Computed values

[PBE+D3(BJ)] ordered GaTe0.5Se0.5 (P-6m2), at p = 4 GPa: change in volume = -9.412 %
[DFT-r2SCAN] titanium nickel silicide Ti3NiSi4 (Pm) (remark: doubtful: it includes the strain energy of another functional's geometry): energy of formation = -0.54 eV per atom
[vdW-DF2] hafnium tin selenide HfSn3Se8 (Cmmm): density of states within about 0.4 eV of the Fermi level = 0.351 states/eV per atom
[DFT-PBEsol] HfZrN (Cmmm), -2% uniaxial strain along [010]: lowest optical phonon at the zone centre (negative if imaginary) = 34.52 cm⁻¹
[DFT-PBEsol] ordered Sn0.1Si0.4Ge0.5 (I-4m2): lattice constant a = 3.994 Å, lattice constant c = 28.26 Å, density = 4.378 g/cm³, mean distance to the nearest neighbour = 2.429 Å, shortest distance from Ge to its first shell of neighbours = 2.406 Å, longest distance from Ge to its first shell of neighbours = 2.582 Å
[PET-OMat-S (machine-learned potential)] MgSiN2 (P3m1): shear modulus (Hill average) = 85.02 GPa, Young's modulus (Hill average) = 213.4 GPa, elastic constant C11 = 277.3 GPa, elastic constant C12 = 96.94 GPa, elastic constant C13 = 60.11 GPa, elastic constant C33 = 316.1 GPa [measured: MgSiN2 (Pna21): shear modulus = 113 GPa (powder), Young's modulus = 281 GPa (powder)]
[DFT-PBEsol] lead zirconium titanium oxide Pb3ZrTi2O9 (Cmmm), at p = 4 GPa: mean electron mass = 0.67 electron masses
[PBEsol0] tin sulfide SnS2, two-dimensional crystal: computed smallest direct gap = 3.390 eV
[DFT-PBEsol] manganese palladium nitride Mn3PdN (P-4m2): computed band gap = 0.00 eV
[DFT-r2SCAN] AlCu (C2/m): density of states within about 0.2 eV of the Fermi level = 0.279 states/eV per atom, mean Fermi velocity = 10.16 10⁵ m/s
[DFT-PBE] Si2GeN4 (P21/m): mean electron mass = 0.42 electron masses
[GLLB-SC] ZnGeN2 (Pna21), lattice parameters set to ZnSiN2 values: computed smallest direct gap = 3.784 eV [measured: unstrained ZnGeN2 (Pna21): band gap = 3.4 eV (direct)]
[PBE+D2] Mg2CdZnSe4 (P4mm) (remark: doubtful: the gap is so narrow that the bands may be crossed or inverted): computed band gap = 0.07 eV
[DFT-r2SCAN] yttrium scandium aluminum nitride Y2ScAlN4 (P4mm): computed smallest direct gap = 0.640 eV
[MACE-MPA-0 (machine-learned potential)] TaW2N3 (Amm2): energy of formation = -0.53 eV per atom
[MACE-MPA-0 (machine-learned potential)] TlSbSn2O6 (Amm2): volume = 14.5 Å³ per atom
[vdW-DF-cx] zirconium titanium molybdenum selenide Zr2TiMoSe8 (P2/m), -3% strain applied along the [010] axis (remark: doubtful: the average over energy may be far from the value at the Fermi level itself, and can even change the other way): density of states within about 0.4 eV of the Fermi level = 0.457 states/eV per atom
[revTPSS] scandium zinc aluminum carbide ScZnAlC2 (P-4m2), at p = 6 GPa: computed band gap = 0.43 eV
[DFT (LDA)] Mn2AsPS6, two-dimensional crystal, under an in-plane biaxial strain of +6% (remark: doubtful): ionization potential = 5.91 eV
[DFT-PBE] lead tin telluride Pb3SnTe4 (Cmmm): computed smallest direct gap = 0.461 eV
[PET-OMat-S (machine-learned potential)] HfTiW2Si4 (Pm): lowest optical phonon at the zone centre (negative if imaginary) = 116.3 cm⁻¹
[CHGNet 0.3.0 (machine-learned potential)] barium ruthenium niobium oxide Ba2RuNbO6 (P4/mmm), under uniaxial strain of +3% in the [110] direction, other dimensions fixed: energy relative to the unstrained cell = 7.267 meV/atom, uniaxial stress, positive in tension = 5.518 GPa
[PET-OMAD-S (machine-learned potential)] InGaB2N4 (R3m): lowest optical phonon at the zone centre (negative if imaginary) = 86.20 cm⁻¹
[DFT-r2SCAN] InGaAl6N8 (Pm): hole mass (harmonic mean over directions) = 0.948 m_e